DFT results

formula & space group & experiment & method & remark & result \\
\hline
orthorhombic CrFeAl₁₂ & Amm2 & - & r2SCAN meta-GGA & - & Curie–Weiss temperature -182 K; magnon bandwidth W 199 meV \\
EuH2 & Pnma & Curie-Weiss temperature = 25 K (polycrystal, inverse susceptibility) & r2SCAN+U & - & Curie–Weiss temperature 20 K \\
Sr2CoPdAs4 & Amm2 & - & r2SCAN meta-GGA & The state that began with all its spins parallel has moments of quite other sizes, and lies 40 meV per spin above this order in r2SCAN, which is far more than in the model. So its spins don't follow the model, and none of these values can be relied on & Curie–Weiss temperature 5.9 K \\
EuFe4P12 & Im-3 & - & r2SCAN+U & - & Curie–Weiss temperature -17 K; Dsw 589 meV Å²; exchange stiffness parameter 5.2 pJ/m \\
YFe2SiB & I4mm & - & r2SCAN meta-GGA & - & Curie–Weiss temperature 188 K; spin-wave velocity vsw (maximum) 30 km/s; lowest magnon velocity 24 km/s \\
monoclinic NiIr₃ & C2/m & - & r2SCAN meta-GGA & - & Curie–Weiss temperature 160 K \\
orthorhombic YSc₂Se & Cmcm & - & r2SCAN meta-GGA & - & Curie–Weiss temperature 64 K \\
orthorhombic LiY₂Ti₂O₅S₂ & Immm & - & r2SCAN meta-GGA & - & Curie–Weiss temperature 213 K \\
monoclinic RuRhPt₆ & C2/m & - & r2SCAN meta-GGA & - & Curie–Weiss temperature 137 K \\
Cu2AlCrO4 & P-3m1 & - & r2SCAN meta-GGA & - & Curie–Weiss temperature -261 K \\
Co2Ga2Sn & P-3m1 & - & r2SCAN meta-GGA & The state that began with all its spins parallel has lost its moments, and lies 4.9 meV per spin above this order in r2SCAN, which is far less than parallel spins do in the model. So its spins don't follow the model, and none of these values can be relied on & Curie–Weiss temperature -9.2 K \\
rhombohedral Sr₂PtAlO₆ & R-3m & - & r2SCAN meta-GGA & - & Curie–Weiss temperature 190 K \\
hexagonal Y₃Zr₃CuTe₂ & P-62m & - & r2SCAN meta-GGA & - & Curie–Weiss temperature 9.8 K \\
CuMnTaO6 & P42nm & - & r2SCAN meta-GGA & - & Curie–Weiss temperature -214 K \\
SrEuTiO4 & I4mm & - & r2SCAN+U & - & Curie–Weiss temperature 9.2 K \\
Ta6MoFe & I4/mmm & - & r2SCAN meta-GGA & - & Curie–Weiss temperature 26 K \\
tetragonal Ca₂RhN₂ & I4/mmm & - & r2SCAN meta-GGA & - & Curie–Weiss temperature -49 K \\
tetragonal Ca₆VO₈ & I4/mmm & - & r2SCAN+U & - & Curie–Weiss temperature 0.20 K \\
hexagonal NiAuO₂ & P6₃/mmc & - & r2SCAN meta-GGA & - & Curie–Weiss temperature 193 K \\
Cr4SnSe8 & F-43m & - & r2SCAN meta-GGA & - & Curie–Weiss temperature 285 K \\
Ag2BiV3S6 & P-62m & - & r2SCAN meta-GGA & - & Curie–Weiss temperature -78 K \\
tetragonal EuYb₂SbI₃ & P4/mmm & - & r2SCAN+U & - & Curie–Weiss temperature -23 K \\
FeB-type EuCu & - & - & r2SCAN+U & - & Curie–Weiss temperature 132 K \\
orthorhombic RbVSe₂ & Fddd & - & r2SCAN meta-GGA & With all its spins parallel, the crystal lies 49 meV per spin above this order in r2SCAN+rVV10, which is far more than in the model. So its spins don't follow the model, and none of these values can be relied on & Curie–Weiss temperature -0.64 K \\
MgFe2O4 & Cmcm & - & r2SCAN meta-GGA & - & Curie–Weiss temperature -571 K \\
cubic Sr₄CuTi₃O₁₂ & Im-3m & - & r2SCAN meta-GGA & - & Curie–Weiss temperature 144 K \\
tetragonal Mg₆NiCrO₈ & P4/mmm & - & r2SCAN meta-GGA & - & Curie–Weiss temperature 412 K \\
Ba2FePtO6 & R-3m & - & r2SCAN meta-GGA & - & Curie–Weiss temperature 269 K \\
orthorhombic BiMnS₂Cl & Pnma & - & r2SCAN meta-GGA & - & Curie–Weiss temperature -111 K \\
orthorhombic Mo₂CrB₂ & Immm & - & r2SCAN meta-GGA & - & Curie–Weiss temperature 17 K \\
lacunar spinel GeV₄S₈ & - & Curie-Weiss temperature = -73 K (fitted from 250 to 400 K, from the magnetic susceptibility, on a single crystal) & r2SCAN meta-GGA & - & Curie–Weiss temperature 317 K \\
orthorhombic Sr₂AlTiS₅ & Cmc2₁ & - & r2SCAN meta-GGA & - & Curie–Weiss temperature 8.7 K \\